- VNb2TaO8 (space group P2/m), -2% uniaxial strain along [100]: PBE (remark: doubtful) net spin moment 0.00 μB/atom
- cubic LaInO3: HSEsol calculated direct gap Eg,dir 4.492 eV
- ZrSnSe4 (space group I-4, tetragonal): r2SCAN+rVV10 calculated band gap 1.14 eV
- CaCo2O4 (space group Cmcm, orthorhombic), (001)-plane biaxial strain: -1.5%: LDA average DOS within approximately ±0.4 eV of the Fermi level 0.573 states/eV per atom, energy relative to the unstrained structure 4.350 meV atom⁻¹, average in-plane stress (σxx + σyy)/2 (tensile > 0) -5.604 GPa
- CsMgF3 (space group Pm-3m), +1.5% uniaxial strain along [111]: PBE calculated direct gap Eg,dir 6.491 eV
- Co4Mn3Al (space group Im-3m): MACE-MPA-0 (machine-learned potential) formation energy -0.20 eV atom⁻¹
- PbTiO2S (space group P4/mmm): PBE mass density 6.756 g/cc, mean nearest-neighbor separation 2.249 Å, unit-cell edge length a 3.965 Å, cell length c 4.990 Å, mean distance d_avg of the 4 nearest atoms from the Ti site 1.982 Å
- AlGaNSb (space group Pc, monoclinic), ε_[001] = +1.5%, uniaxial: LAK average DOS within approximately ±0.4 eV of the Fermi level 0.064 states/eV per atom
- GaAlBN3 (space group P-3m1, trigonal): rVV10 unit-cell edge length a 3.019 Å, cell length c 21.16 Å, mass density 2.974 g/cc, mean nearest-neighbor separation 1.743 Å
- Ba2ZrPbO6 (space group Fm-3m), -3% biaxial strain in the (001) plane: PBE energy relative to the unstrained structure 25.82 meV atom⁻¹, average in-plane stress (σxx + σyy)/2 (tensile > 0) -9.232 GPa
- Ba2YCu3O8 (space group P4/mmm, tetragonal), (001)-plane biaxial strain: -1%: r²SCAN unit-cell edge length a 3.847 Å, cell length c 11.52 Å, mass density 6.647 g/cc, mean nearest-neighbor separation 2.092 Å, min. Ba–1NN distance 2.720 Å, maximum first-shell Ba–neighbour separation r_max 2.743 Å
- ZnO (space group F-43m), -1.5% uniaxial strain along [111]: PET-OMat-S (machine-learned potential) energy relative to the unstrained structure 1.393 meV atom⁻¹, longitudinal stress in uniaxial tension (+) or compression (−) -2.385 GPa
- Hf2Ti2CN3 (space group Pmm2, orthorhombic): MACE-MPA-0 (machine-learned potential) incompressibility 274 GPa
- alpha-quartz SiO2 (space group P3221): LDA lowest q = 0 optical phonon frequency ν_opt (minus sign if imaginary) 128.3 cm-1, average high-frequency dielectric constant 2.530, zero-frequency electronic refractive index (directional average) 1.591, optical anisotropy Δn (ne − no) 0.011; vs experiment: electronic permittivity = 2.4 (α-quartz), refractive index = 1.544 (quartz, at 589 nm, birefringent), size of the birefringence = 0.009 (quartz, approximate value)
- hexagonal La2O3, (0001)-plane biaxial strain: -1%: r²SCAN calculated direct gap Eg,dir 4.394 eV; vs experiment: La2O3 (C-form, Ia-3): optical gap = 5.6 eV (film, onset of strong absorption, UV absorption edge)
- hexagonal diamond Si (space group P63/mmc): Stillinger-Weber (force field) elastic modulus C44 43.81 GPa, VRH Poisson's ratio 0.296, empirically estimated Vickers hardness 7.242 GPa, speed of sound (longitudinal, polycrystalline) 8.427 km/s, transverse acoustic velocity vT in polycrystalline form 4.538 km/s, θD^el 555.4 K; vs experiment: Si (Fd-3m): Poisson's ratio = 0.279, microindentation hardness = 1150 kgf/mm², longitudinal speed of sound = 9.04 km/s, transverse speed of sound = 5.32 km/s (298 K, quasi-isotropic), Debye temperature = 647 K
- HfMo2N3 (space group P-3m1): PBEsol volume per atom 10.3 Å³/atom
- AgCuAl2 (space group P2/m), -1.2% biaxial strain in the (001) plane: PET-OMAD-S (machine-learned potential) volume per atom 14.6 Å³/atom
- ordered Hf0.25Zr0.75O2 (space group Amm2, orthorhombic): HSE06 calculated band gap 5.85 eV
- LaLuO3 (space group R-3c, rhombohedral): PBE lowest q = 0 optical phonon frequency ν_opt (minus sign if imaginary) -110.3 cm-1
- Ag5Pb2O6 (space group P-31m, trigonal), +2.25% shear, axes [0001] and [11-20]: r²SCAN calculated band gap 0.00 eV; vs experiment: unstrained Ag5Pb2O6 (P-31m): band gap = 0 eV (a metal, no gap)
- NaVO2 (space group C2/m): PBE average DOS within approximately ±0.4 eV of the Fermi level 0.527 states/eV per atom, maximum local spin moment 1.405 Bohr magnetons; vs experiment: ordered moment = 0.98 μB (powder, for V)
- Hf3SnS8 (space group P-4m2, tetragonal): SevenNet-l3i5 (machine-learned potential) lowest q = 0 optical phonon frequency ν_opt (minus sign if imaginary) -28.52 cm-1
- K2SrCdSb2 (space group Pmc21): PBEsol lowest q = 0 optical phonon frequency ν_opt (minus sign if imaginary) 47.98 cm-1